| Crystal | Space group | Case | Functional | Remark | Result | experiment |
|---|---|---|---|---|---|---|
| Zr-Cu compound Zr5Cu4 | I4/mmm | - | DFT (r2SCAN) | - | incompressibility 120 GPa | - |
| NiCl2O6 | P21 | temperature: 300 | hybrid DFT (HSE06) | without scattering by spins | phonon thermal conductivity in the direction of highest conductivity at 300 K from HSE06 Boltzmann transport calculations 1.11 W/m·K; Tr(κL)/3 of the isotope-pure crystal at 300 K from the phonon Boltzmann equation with HSE06 0.84 W/m·K; 300 K lattice thermal conductivity (LTC) along a from the Peierls–Boltzmann equation using HSE06 1.05 W/m·K; lattice thermal conductivity along the b axis at 300 K from the Boltzmann transport equation with HSE06 0.46 W/m·K; κL,c (300 K, BTE, HSE06) 1.01 W/m·K | - |
| Hf4Be4AlGe3 (hafnium beryllium aluminum germanide) | P-6m2 | (11-20) facet | DFT (PBEsol) | - | surface energy 2.3 J m-2 | - |
| ErOI | P4/nmm | - | hybrid DFT (HSE06) | 4f levels left out | calculated minimum direct energy gap 4.62 eV | - |
| Cd8SbAsP2I4 | C2 | - | r²SCAN+rVV10 | - | net magnetization 0.0 Bohr magnetons per atom | - |
| Tl3AsSe3 | P213 | temperature: 300 | Boltzmann equation in PET-MAD, on a structure that the potential relaxed and DFT didn't | - | mean frequency-normalised phonon linewidth at 300 K from MLIP-based Boltzmann transport 8.58 % | - |
| Sc15Os5C19 (scandium osmium carbide) | Cm | - | r²SCAN+rVV10 | - | E_form -0.6 eV/atom | - |
| Zr6BeB11 (zirconium beryllium boride) | P-62m | spin-orbit: if heavy | DFT (r2SCAN) | - | r2SCAN electron-phonon resistivity at 300 K in the lowest-resistivity direction, including any SOC correction 6.51 micro-ohm cm; ρ_max/ρ_min over directions (r2SCAN, SOC-corrected where applicable) 1.29; phonon contribution to the resistivity at 77 K from Ziman's formula with the r2SCAN functional and any spin-orbit coupling (SOC) correction 0.36 micro-ohm cm; phonon-limited temperature coefficient of resistivity α (300 K) 0.503 % per K; Drude relaxation time at 300 K (r2SCAN, with any spin-orbit correction) 39.4 fs; unscreened free-carrier plasma energy (r2SCAN meta-GGA, any SOC correction included) 4.20 eV | - |
| NOPF6 | P-1 | - | r²SCAN+rVV10 | - | V/N 11 Å^3/atom | - |
| ordered Ga1.5Al0.5O3 | Cm | - | hybrid DFT (HSE06) | - | calculated minimum direct energy gap 4.65 eV | Ga1.5Al0.5O3 (alloy, monoclinic beta, C2/m): band gap = 5.15 eV (film, XPS energy loss onset) |
| LiYSnTe3 | Imm2 | - | r²SCAN+rVV10 | - | incompressibility 39 GPa | - |
| Sn6SiO8 | F-43m | - | DFT (r2SCAN) | - | V/N 19 Å^3/atom | Sn6SiO8 (P63mc): volume = 18.77 Å³/atom (diffraction) |
| Tl2SiTe3 | P-1 | - | r²SCAN+rVV10 | - | net magnetization 0.0 Bohr magnetons per atom | - |
| Be3As2 | I41/acd | no spin | DFT (r2SCAN) | - | E_form -0.2 eV/atom | - |
| MnPo | F-43m | - | r²SCAN+rVV10 | - | incompressibility 37 GPa | - |
| CoAlB2O6 | R-3 | temperature: 300 | Boltzmann equation in the hybrid HSE06 | - | average κL at 300 K (HSE06, BTE) 46.23 W/m·K; HSE06 Boltzmann-transport lattice thermal conductivity κl along the poorest-conducting direction at 300 K 39.67 W/m·K; κph anisotropy ratio (max/min, 300 K, HSE06-BTE) 1.25; average fractional linewidth Γ/ω at T = 300 K from the HSE06 phonon BTE 0.52 %; ratio of coherences' conductivity κC to total lattice thermal conductivity at 300 K (Boltzmann equation, HSE06) 0.65 % | - |
| Ti2V3C5 (titanium vanadium carbide) | R-3m | - | PBEsol with the coupling to phonons | - | electronic heat capacity coefficient γel 18.01 mJ/(mol K²) | - |
| YCo2B2 (yttrium cobalt boride) | I4/mmm | (103) facet, non-spin-polarized | DFT (PBEsol) | - | surface energy 2.3 J m-2 | - |
| Li-Sc-Zr-Tc compound LiSc3Zr4Tc16 | P3m1 | - | DFT (r2SCAN) | - | V/N 17 Å^3/atom | - |
| Pt-Ga compound Pt2Ga3 | P-3m1 | (02-21) facet | DFT (r2SCAN) | - | surface energy 1.0 J m-2 | - |
| Tl8SeSBr4 | I-4 | - | DFT (r2SCAN) | - | mass density 7.39 g/cm³; energy above the convex hull of competing phases 51 meV per atom; cohesive energy 2.67 eV/atom | - |
| SrInGaAs2 (strontium indium gallium arsenide) | P63mc | - | DFT (r2SCAN) | - | incompressibility 53 GPa | - |
| Cu8Al2Si (copper aluminum silicide) | C2/m | - | DFT (r2SCAN) | - | ratio of the second-largest to the largest principal plasma energy 0.99; fraction of incident solar radiation absorbed by a flat surface 27 %; visible light transmittance of a film 10 nm thick 31 %; −ε1/ε2 at 633 nm 0.66; reflectance (633 nm) 63 %; variation of reflectance R with polarisation at 633 nm 6 points | - |
| FeSi-type RuSi | P213 | - | DFT (r2SCAN) | - | E_form -0.7 eV/atom | RuSi (phase not stated): formation enthalpy = -84.098 kJ/mol |